First-principles data

At the rigid-ion Morse (force field) level, strontium zirconium tin oxide (Sr2ZrSnO6) [P4/mmm, #123] shows a total energy with respect to the Amm2 structure of 0.00 meV/atom. According to r2SCAN, AlB2-type B2Ta has a volume of 9.1 Å³ per atom. Experiment gives it a volume of 8.98 Å³/atom (diffraction). At the revPBE level, eta-Cu2In [P63/mmc] shows an electronic density of states near the Fermi level (within about 0.2 eV) of 0.180 states/eV per atom. According to CHGNet 0.3.0+D3(BJ) (machine-learned potential), 2H-WSSe [P63mc] has a volume of 18.6 Å³ per atom. According to PBE, TiSiC2 [R3m] (+2% uniaxial strain along [0001]) has a lattice constant a of 3.179 Å, a unit-cell edge length c of 16.43 Å, a D_calc of 3.462 g cm⁻³, an average distance from each atom to its closest neighbor of 1.951 Å, a smallest first-neighbour distance of silicon of 1.930 Å and a distance from silicon to the furthest atom in its first coordination sphere of 1.934 Å. At the optB88-vdW level, monoclinic HfO2 [P21/c] (-2% uniaxial strain along [001]) shows a CBM effective mass of 1.27 mₑ. At the LDA level, Mn [Fm-3m, #225] shows a bulk modulus K of 332 GPa. In the lab, Mn (I-43m) shows a bulk modulus of 131 GPa (powder, X-ray diffraction in a diamond anvil cell to 42 GPa). At the PBEsol level, aluminum chloride (AlCl3) [C2/m, #12] (biaxially strained by -2.25% in the (001) plane, cell otherwise fixed) shows a calculated E_g (direct) of 5.089 eV. According to PBE, Ag5NiSn2 [Pmm2] (+6.75% shear strain between [001] and [010]) has an electronic density of states near the Fermi level (within about 0.2 eV) of 0.355 states/eV per atom. At the PBEsol level, RuCoSi2Sb2 [R3m] (-0.5% biaxial strain in the (0001) plane) shows a volume of 17.1 Å³ per atom. At the PBEsol level, chromium tantalum oxide (CrTaO4) [I4_1md, #109] ((110) in-plane biaxial strain of +1.6%) shows a strain perpendicular to the (110) plane of -2.005 %. At the PBE+D3(BJ) level, alpha-ClNZr shows an ε(0) of 17.6.